Au3Ag2Sn in R32; DFT (LDA); calculated band gap Eg 0.0 eV
Sn5PbC4Ge2 in P1; DFT-HSE06; electronic density of states near the Fermi level (within about 0.4 eV) 0.035 states/eV per atom; formation energy referenced to the Imm2 phases of Pb3C2Ge and Sn3C2Ge 4.060 meV/atom
BaSrMo2O8 in Pm, biaxially strained by -0.8% in the (100) plane; PET-OMAD-S (machine-learned potential) (remark: without LO-TO splitting); top zone-centre optical mode 902 1/cm [measured: unstrained BaSrMo2O8 (alloy, I41/a): highest zone-centre phonon 892 cm⁻¹ (FT-Raman)]
Fr2AgBiBr2Cl4 in I4/mmm; GAM; one-third of the trace of the high-frequency dielectric tensor 4.008; mean long-wavelength refractive index 2.002